DFT results

In in Pm$\bar{3}$m by DFT (LDA) → average volume per atom 26.4 Å^3/atom; vs observed: In (I4/mmm): volume 25.49 Å³/atom (diffraction)
Zr2PdPtGeSi in Pmm2 by DFT (PBE) → average volume per atom 19.4 Å^3/atom
wurtzite GeC in P63mc, started as wurtzite by r2SCAN+rVV10 → average volume per atom 12.0 Å^3/atom
HgZnS2 in Cm, +1.5% uniaxial strain along [010] by Stillinger-Weber (force field) → average volume per atom 22.5 Å^3/atom
beta-Si$_3$N$_4$, -1% uniaxial strain along [1-100] by DFT (r2SCAN) → average volume per atom 10.3 Å^3/atom; vs observed: unstrained Si3N4 (P63/m): volume 10.39 Å³/atom (150 K, diffraction)
Sc3SnC in Pm-3m by SevenNet-l3i5 (machine-learned potential) → average volume per atom 18.7 Å^3/atom
In$_2$Al$_5$ in C2/m by PET-OMAD-S (machine-learned potential) → average volume per atom 19.3 Å^3/atom
Ca$_4$BiI$_5$ in I4/mmm by PBE+D3(BJ) → average volume per atom 40.8 Å^3/atom
smithsonite (ZnCO3) in R-3c, -3.6% uniaxial strain along [0001] by PET-MAD-S 1.6 (machine-learned potential) → average volume per atom 9.2 Å^3/atom; vs observed: unstrained ZnCO3 (R-3c): volume 9.39 Å³/atom (diffraction)
pyrophanite (MnTiO$_3$) in R$\bar{3}$ by SevenNet-0 (machine-learned potential) → average volume per atom 11.2 Å^3/atom; vs observed: volume 10.89 Å³/atom (diffraction)
PdCoSe2 in R-3m, -2.4% biaxial strain in the (0001) plane by PET-OMat-S (machine-learned potential) → average volume per atom 17.9 Å^3/atom
Mn3GaN in Pm-3m, +1.5% biaxial strain in the (001) plane by MACE-MPA-0 (machine-learned potential) → average volume per atom 11.2 Å^3/atom; vs observed: unstrained Mn3GaN (Pm-3m): volume 11.85 Å³/atom (diffraction)
TiWO$_5$ in I4mm by PET-MAD-S 1.6 (machine-learned potential) → average volume per atom 17.2 Å^3/atom
TiNb$_2$N$_3$ in P$\bar{3}$m1 by PET-MAD-S 1.6 (machine-learned potential) → average volume per atom 10.3 Å^3/atom
YBaCuFeO$_5$ in P4mm by DFT (PBEsol) → average volume per atom 12.5 Å^3/atom
NiAgCu$_2$ in P$\bar{3}$m1 by DFT (PBEsol) → average volume per atom 12.6 Å^3/atom
CaAl$_2$HfO$_6$ in Pmma, Pmma order with 67% unlike pairs by DFT (PBEsol) → average volume per atom 9.8 Å^3/atom
In8TeS3Se4 in P3m1 by SevenNet-0+D3(BJ) (machine-learned potential) → average volume per atom 28.9 Å^3/atom
GaAl4P4As in R3m by DFT (r2SCAN) → average volume per atom 20.9 Å^3/atom
KBiF4 in Cmmm by DFT (r2SCAN) → average volume per atom 20.3 Å^3/atom
LuF3 in Pm-3m by PET-OMat-S (machine-learned potential) → average volume per atom 19.2 Å^3/atom
SnZnS$_2$ in P$\bar{6}$m2 by r2SCAN+rVV10+SOC → average volume per atom 27.4 Å^3/atom
FeCo6Pt7 in P4/mmm by MACE-MPA-0 (machine-learned potential) → average volume per atom 13.6 Å^3/atom
Hf$_5$C$_5$O$_2$ in C2/m by AM05 → average volume per atom 11.9 Å^3/atom
TaC$_2$ in P6/mmm by PET-OMAD-S (machine-learned potential) → average volume per atom 8.8 Å^3/atom
YScIn$_2$N$_4$ in Fmmm by DFT (PBE) → average volume per atom 13.1 Å^3/atom
PbCrO$_2$ in P4/mmm by PET-OMat-S (machine-learned potential) → average volume per atom 15.0 Å^3/atom
Ge$_3$Si in P3m1, -1.5% biaxial strain in the (0001) plane by DFT (PBE) → average volume per atom 22.5 Å^3/atom
Fe$_5$Ni$_3$ in Im$\bar{3}$m by MEAM (force field) → average volume per atom 11.6 Å^3/atom
MgZn$_5$O$_6$ in Cm, +1.2% uniaxial strain along [100] by rigid-ion Morse (force field) → average volume per atom 11.7 Å^3/atom
Sc$_3$PbC in Pm$\bar{3}$m, -1.5% biaxial strain in the (001) plane by PET-MAD-S 1.6 (machine-learned potential) → average volume per atom 18.4 Å^3/atom
Ag in R-3m by SCC-DFTB (tight binding) → average volume per atom 19.3 Å^3/atom; vs observed: Ag (Fm-3m): volume 16.87 Å³/atom (diffraction)